hybrid DFT (HSE06) predicts that K2Na2HfTe4 (C222, No. 21) (remark: without LO-TO splitting) has a top optical phonon of 219 cm-1.
DFT-PBEsol gives Al4N2PSb (Pm) (remark: without LO-TO splitting) a top optical phonon of 675 cm-1.
DFT (r2SCAN) gives TaNi5 (P-62m, No. 189) (uniaxially strained by -4.5% along [0001], zero transverse strain) (remark: without LO-TO splitting) a top optical phonon of 355 cm-1.
DFT-PBEsol gives TaRuCo (P63/mmc, No. 194) (remark: without LO-TO splitting) a top optical phonon of 268 cm-1.
PET-MAD-S 1.6+D3(BJ) (machine-learned potential) predicts that CdZn4Se2Te3 (R3m, No. 160) (remark: without LO-TO splitting) has a top optical phonon of 233 cm-1.
PBEsol+D3(BJ) predicts that gamma-InSe (remark: without LO-TO splitting) has a top optical phonon of 237 cm-1. Measurements on InSe (R3m) find a highest zone-centre phonon of 227 cm⁻¹ (gamma (layered), Raman).
BEEF-vdW gives LiSbTe2 (P4mm, No. 99) (remark: without LO-TO splitting) a top optical phonon of 300 cm-1.
PET-OMat-S (machine-learned potential) gives TiSn3C4 (R3m, No. 160) (remark: without LO-TO splitting) a top optical phonon of 688 cm-1.
DFT (r2SCAN) predicts that vacancy-ordered double perovskite Rb2TeBr6 (Fm-3m) (remark: without LO-TO splitting) has a top optical phonon of 193 cm-1.
HISS gives D022 TaNi3 (I4/mmm, No. 139) ((001)-plane biaxial strain: -3.6%) (remark: without LO-TO splitting) a top optical phonon of 309 cm-1.
DFT-PBEsol gives CsSnF2Br (Cm) (-1.5% uniaxial strain along [010]) (remark: without LO-TO splitting) a top optical phonon of 386 cm-1.
DFT-PBEsol gives LiBaAlSb2 (I-4m2) (remark: without LO-TO splitting) a top optical phonon of 340 cm-1.
DFT-PBEsol gives LaIrCo2 (R-3m) (on the lattice of LaFeCo2) (remark: without LO-TO splitting) a top optical phonon of 290 cm-1.
hybrid DFT (HSE06) predicts that Ba4PBiO (I4mm, No. 107) (+2.25% shear deformation between [100] and [001]) (remark: without LO-TO splitting) has a top optical phonon of 285 cm-1.
DFT-PBEsol gives HgBe3S3Se (R3m, No. 160) (-2% [11-20] uniaxial strain) (remark: without LO-TO splitting) a top optical phonon of 641 cm-1.
PET-OMat-S (machine-learned potential) gives HfZrVN3 (P3m1) (remark: not the ground state; without LO-TO splitting) a top optical phonon of 535 cm-1.
hybrid DFT (HSE06) gives InGa2AsSb2 (P3m1) (-1.5% biaxial strain in the (10-10) plane) (remark: without LO-TO splitting) a top optical phonon of 231 cm-1.
DFT-PBEsol predicts that Ca2CdTe2S (Immm, No. 71) (cell parameters taken from Ca2MgTe2S) (remark: without LO-TO splitting) has a top optical phonon of 244 cm-1.
DFT (r2SCAN) gives SrClBr (R-3m, No. 166) (remark: without LO-TO splitting) a top optical phonon of 176 cm-1.
hybrid DFT (HSE06) predicts that TaN (P-62m, No. 189) (remark: without LO-TO splitting) has a top optical phonon of 713 cm-1.
MACE-MPA-0 (machine-learned potential) gives AlB6N4P3 (R3m, No. 160) ((0001)-plane biaxial strain: +3%) (remark: without LO-TO splitting) a top optical phonon of 1051 cm-1.
DFT-PBEsol gives KScTe2 (P-3m1, No. 164) (remark: without LO-TO splitting) a top optical phonon of 248 cm-1.
DFT (r2SCAN) predicts that Ga3AlN2As2 (R3m, No. 160) (cell parameters taken from Ga3AlN2P2) (remark: without LO-TO splitting) has a top optical phonon of 729 cm-1.
PET-OMat-S (machine-learned potential) gives VFe4AlPb2 (R-3m, No. 166) (remark: without LO-TO splitting) a top optical phonon of 260 cm-1.